Crystal & Symmetry & System & Method & Result & experimental value \\
\hline
ZnAl2O4 spinel & Fd-3m & +1.2% biaxial strain in the (111) plane & PBEsol+D3(BJ) & calculated lowest direct bandgap 3.740 eV & - \\
orthorhombic Hf$_{4}$FeCu$_{3}$ & Pmmm & - & PET-OMat-S (machine-learned potential) & frequency of the lowest Γ-point optical mode (negative values denote imaginary frequencies) -34.30 1/cm & - \\
tetragonal SrBi$_{4}$O$_{6}$Br$_{2}$ & I4/mmm & - & rVV10 & D(E) averaged from about 0.4 eV below to about 0.4 eV above E$_{F}$ 0.202 states/eV per atom; G$_{H}$ 26.44 GPa; E$_{VRH}$ 66.70 GPa; C$_{11}$ 116.5 GPa; C$_{12}$ 65.70 GPa; C$_{13}$ 24.51 GPa & - \\
cubic ZrRhCuIn & F$\bar{4}$3m & - & RPA@r²SCAN & formation energy -0.50 eV atom⁻¹ & - \\
RbUO3Cl & P21/m & +2% uniaxial strain along [100] & HSE06 hybrid DFT & calculated bandgap energy 3.82 eV & - \\
cubic MnIr$_{2}$Si & Fm$\bar{3}$m & - & r2SCAN meta-GGA & net magnetization 1.25 μB/atom & - \\
gamma-magnesium orthogermanate & - & - & r2SCAN meta-GGA & V/N 10.0 Å³/atom & volume = 10.01 Å³/atom (diffraction) \\
tetragonal MnNi$_{2}$In$_{3}$ & P4/mmm & at 3 GPa & DFT (PBEsol) & volumetric change -2.376 % & - \\